When monoclinic Mg4ZnCdSe6 (C2, monoclinic) is calculated with HSE06, the density is 5.033 g cm⁻³, the average nearest-neighbor distance ⟨dNN⟩ is 2.703 angstrom, the a-axis lattice constant is 6.716 angstrom, the b lattice parameter is 11.62 angstrom, the lattice parameter c is 6.722 angstrom and the conventional-cell β is 109.6 deg.
When monoclinic ordered SnSe1.25S0.75 (Pm, monoclinic) is calculated with r2SCAN+D3(BJ), the volume per atom is 25.2 Å3/atom.
When rhombohedral FeCo3Ni3 (R3m, rhombohedral) is calculated with PBEsol, the DOS within ~0.2 eV of EF is 1.220 states/eV per atom, the DOS spin polarization near EF is -63.10 % and the maximum local spin moment is 2.242 Bohr magnetons.
When orthorhombic Fe5Pt4Ni (Pmmm, orthorhombic) (+1.2% equibiaxial strain in (001)) is calculated with PBEsol, the DOS within ~0.2 eV of EF is 0.657 states/eV per atom, the DOS spin polarization near EF is -37.04 %, the maximum local spin moment is 2.906 Bohr magnetons, the energy relative to the unstrained structure is 5.369 meV atom⁻¹ and the mean in-plane stress σ∥ (positive = tensile) is 5.375 GPa.
When monoclinic AgCu3 (C2/m, monoclinic) is calculated with r2SCAN, the DOS within ~0.2 eV of EF is 0.280 states/eV per atom and the Fermi velocity averaged over the Fermi surface is 10.69 10⁵ m/s.
When rhombohedral BaSrScBiO6 (R3, rhombohedral) is calculated with PBEsol, the formation energy per atom is -2.54 eV per atom.
When triclinic C20H16Br2 (P-1, triclinic) (under 1.5 GPa) is calculated with r2SCAN+D3(BJ) (remark: doubtful), the hole eff. mass (directional harmonic avg.) is 3.176 m0.
We ran PBEsol on Ag8SbP2 (C2/m) (on the lattice of Pd8SbP2) and found that its DOS within ~0.4 eV of EF is 0.247 states/eV per atom.
When ZrPd5Ga (P4/mmm) (-2% uniaxial strain along [001]) is calculated with r2SCAN+SOC, the volume per atom is 16.0 Å3/atom.
We ran MACE-MPA-0 (machine-learned potential) on monoclinic Mn3Fe9NiPt2 (Cm, monoclinic) and found that its formation energy per atom is 0.05 eV per atom.
We ran r2SCAN on monoclinic Co2Pt2Cu3 (C2/m, monoclinic) and found that its formation energy per atom is -0.02 eV per atom.
When cubic Ag (Im-3m, cubic) (+3.6% [001] uniaxial strain) is calculated with OFR2, the volume per atom is 16.8 Å3/atom. When unstrained Ag (Fm-3m) is measured, the volume is 16.87 Å³/atom (diffraction).